## Zr2PbBa2O7 (I4/mmm, tetragonal), P = 10 GPa
r²SCAN results
lattice constant a: 4.100 Å
lattice constant c: 21.25 Å
density: 7.217 g/cm³
mean distance to the nearest neighbour: 2.205 Å
mean distance from the Zr site to its 6 nearest neighbours: 2.057 Å

## TaTiPb2O6 (P4/mmm, tetragonal)
MACE-MPA-0 (machine-learned potential) results
shear modulus (Hill average): 70.27 GPa
Young's modulus (Hill average): 183.6 GPa
elastic constant C11: 278.3 GPa
elastic constant C12: 112.8 GPa
elastic constant C13: 104.7 GPa
elastic constant C33: 228.7 GPa

## hcp Co (P63/mmc), spins parallel
r²SCAN results
magnetic moment: 1.78 μB per atom
observed: Co (P63/mmc): saturation moment per atom = 1.7 μB (0 K)

## copper indium ditelluride (I-42d, tetragonal)
GGA-PBEsol results
remark: doubtful: the gap is so narrow that the bands may be crossed or inverted
calculated smallest direct gap: 0.050 eV
observed: band gap = 0.95 eV (chalcopyrite, 298 K)

## Zn6MgSe5Te2 (R3m, rhombohedral), biaxially strained by -0.8% in the (0001) plane
r²SCAN results
volume: 24.6 Å³ per atom

## 4H-Ag (P63/mmc), -3% uniaxial strain along [0001]
HSE results
calculated band gap: 0.00 eV
observed: unstrained Ag (Fm-3m): band gap = 0 eV (a metal, no gap)

## WHf3S4Se4 (R3m)
r²SCAN results
formation energy: -1.31 eV per atom

## zinc zirconate (Pnma, orthorhombic)
MACE-MPA-0 (machine-learned potential) results
volume: 11.9 Å³ per atom